First-principles data

| compound | space group | system | measured | method | result |
|---|---|---|---|---|---|
| NaScO<sub>2</sub> | P6<sub>3</sub>/mmc, no. 194 | - | - | r2SCAN | ρ 3.60 g/cc; energy of cohesion 5.59 eV per atom |
| Mg₂ScRuO₆ | P1 | - | - | r2SCAN | ΔE<sub>f</sub> -2.53 eV per atom |
| Fe3NiP4 | Pm | - | - | r2SCAN | net magnetic moment μ 0.20 μB per atom |
| Ta3Co2Si2Te2 | R3m | - | - | r²SCAN+rVV10 | ΔE<sub>f</sub> -0.42 eV per atom |
| LiBaInSb2 | I-4m2 | - | - | HSEsol | ΔE<sub>f</sub> -0.80 eV per atom |
| Cs<sub>2</sub>CaBr<sub>4</sub> | P4/mmm, no. 123 | - | - | r²SCAN+rVV10 | ρ 3.64 g/cc; E<sub>hull</sub> (compound itself excluded from the hull) 23 meV/atom; energy of cohesion 3.56 eV per atom |
| Ca<sub>6</sub>PtI<sub>10</sub> | P-1, no. 2 | - | - | HSE06 | calculated band gap E<sub>g</sub> 3.07 eV |
| EuCdSi | P-6m2 | - | - | r2SCAN | largest atom-resolved magnetic moment 6.86 μ_B; magnetisation μ<sub>0M</sub> 1.09 T; Fermi-level spin polarization magnitude 79 %; energy gain of the FM state over the most stable alternative spin configuration 27 meV per magnetic atom |
| SrS<sub>2</sub> | I4/mcm, no. 140 | - | SrS2 (C2/c): band gap 2.47 eV (nanostructure, diffuse reflectance) | DD-r²SCANH with spin-orbit coupling | calculated band gap E<sub>g</sub> 2.95 eV |
| V<sub>2</sub>MoO<sub>8</sub> | Cmm2, no. 35 | - | - | r²SCAN+rVV10 | ρ 3.82 g/cc; E<sub>hull</sub> (compound itself excluded from the hull) 44 meV/atom; energy of cohesion 5.82 eV per atom |
| BHS | Cc | - | - | r2SCAN | ρ 2.16 g/cc; E<sub>hull</sub> (compound itself excluded from the hull) 59 meV/atom; energy of cohesion 4.18 eV per atom |
| TlCu<sub>2</sub>NbS<sub>4</sub> | Pbcm, no. 57 | - | - | r²SCAN+rVV10 | atomic volume 22.6 Å^3/atom |
| La<sub>2</sub>NiCoO<sub>6</sub> | R-3, no. 148 | - | - | r²SCAN+U | net magnetic moment μ 0.30 μB per atom |
| OH<sub>2</sub>SeCl<sub>2</sub> | P1, no. 1 | - | - | r²SCAN+D4 | ΔE<sub>f</sub> -0.65 eV per atom |
| Fe<sub>2</sub>VO<sub>4</sub>F<sub>2</sub> | P4<sub>2</sub>/mnm, no. 136 | - | - | r²SCAN+U | largest atom-resolved magnetic moment 3.89 μ_B; magnetisation μ<sub>0M</sub> 0.00 T; energy gain of the FM state over the most stable alternative spin configuration -107 meV per magnetic atom |
| MgP<sub>2</sub>N<sub>4</sub> | Pc, no. 7 | - | - | HSE06 | calculated direct band gap 6.54 eV |
| RbK₂Cu₃P₂ | R3̄m | - | - | HSE06 | calculated band gap E<sub>g</sub> 2.08 eV |
| Fe2AuF3 | Fmm2 | - | - | r²SCAN+U | atomic volume 16.9 Å^3/atom |
| CoPt<sub>2</sub>SnSe<sub>8</sub> | C2/m, no. 12 | without spin polarization | - | r²SCAN+rVV10 | ΔE<sub>f</sub> -0.40 eV per atom |
| LaMgOsSi<sub>2</sub> | P4/nmm, no. 129 | - | - | PBE | calculated band gap E<sub>g</sub> 0.00 eV |
| La<sub>5</sub>Mn<sub>2</sub>Si<sub>2</sub>H<sub>10</sub> | I4/mmm, no. 139 | - | - | r2SCAN | atomic volume 14.3 Å^3/atom |
| YMnNi | Imma | - | - | r2SCAN | largest atom-resolved magnetic moment 3.47 μ_B; magnetisation μ<sub>0M</sub> 0.73 T; Fermi-level spin polarization magnitude 28 %; energy gain of the FM state over the most stable alternative spin configuration 75 meV per magnetic atom |
| Ni7O8 | P21/m | - | - | r²SCAN+U | ΔE<sub>f</sub> -1.10 eV per atom |
| Be<sub>4</sub>CrF<sub>11</sub> | Pmna, no. 53 | - | - | r²SCAN+U+rVV10 | atomic volume 16.7 Å^3/atom |
| KGdO<sub>2</sub> | R-3m, no. 166 | - | density 5.73 g/cm³ (α-NaFeO2 type, X-ray density) | r²SCAN+rVV10 | ρ 5.78 g/cc; E<sub>hull</sub> (compound itself excluded from the hull) -159 meV/atom; energy of cohesion 5.70 eV per atom |
| Cs2WO4 | C2/m | - | - | r²SCAN+rVV10 | modulus of rigidity 9.3 GPa; Young's modulus 24.8 GPa |
| Cr<sub>2</sub>RuO<sub>6</sub> | Cmmm, no. 65 | - | - | PBE | K<sub>0</sub> 232 GPa |
| LiLuO<sub>2</sub> | I4<sub>1</sub>/amd, no. 141 | compare: structure | - | PBEsol against the same structure | ΔE (PBEsol) with respect to the trial's reported lower-lying structure 0.0 meV/atom |
| Li<sub>3</sub>Sc<sub>2</sub>Mg<sub>2</sub>B<sub>2</sub> | P-6m2, no. 187 | - | - | r2SCAN | net magnetic moment μ 0.00 μB per atom |
| KNaFe<sub>2</sub>O<sub>4</sub> | C222<sub>1</sub>, no. 20 | - | - | PBE | calculated direct band gap 1.54 eV |
| BaSiN<sub>2</sub> | C2/c, no. 15 | - | BaSiN2 (Cmce): band gap 4.1 eV (powder, diffuse reflectance) | HSE06 | calculated band gap E<sub>g</sub> 3.35 eV |
| low-pressure Mg<sub>3</sub>BN<sub>3</sub> | - | - | - | r²SCAN, harmonic | lowest optical phonon frequency ω<sub>opt</sub>(Γ) in r2SCAN (< 0 if imaginary) 53 cm-1; max. phonon frequency at q = 0 (r2SCAN, without NAC) 1848 cm-1; lowest phonon frequency at cell-doubling wave vectors from r2SCAN (negative values denote imaginary modes) 28 cm-1; largest imaginary phonon frequency (r2SCAN, given as negative, 0 if none) -66 cm-1; maximum phonon frequency (r2SCAN) 1848 cm-1 |